| Formula | Space group | Theory | Remark | Average volume per atom [Å³/atom] | observed |
|---|---|---|---|---|---|
| GeZrTi2O8 | P422 | SevenNet-l3i5 (machine-learned potential) | - | 10 | - |
| NaC (sodium carbide) | P-6m2, hexagonal | DFT-r2SCAN | - | 13 | NaC (I41/acd): volume = 18.12 Å³/atom (diffraction) |
| CuCAsS | R3m, rhombohedral | DFT-r2SCAN | - | 21 | - |
| VRuCoSi3 (vanadium ruthenium cobalt silicide) | Pmm2, orthorhombic | PET-OMat-S (machine-learned potential) | - | 14 | - |
| Zn3PbCd6S2Te8 | P1 | DFT-HSE06 | - | 32 | - |
| Zn2SbNi3O8 | R-3m, rhombohedral | PET-OMat-S (machine-learned potential) | not the ground state | 11 | - |
| SiSn | P63mc, hexagonal | GFN1-xTB (tight binding) | - | 27 | - |
| Ca2MgNi4In3 intermetallic | P-4m2, tetragonal | SevenNet-0 (machine-learned potential) | doubtful: it relaxed to a cell whose proportions differ from the given one's by over 8% | 20 | - |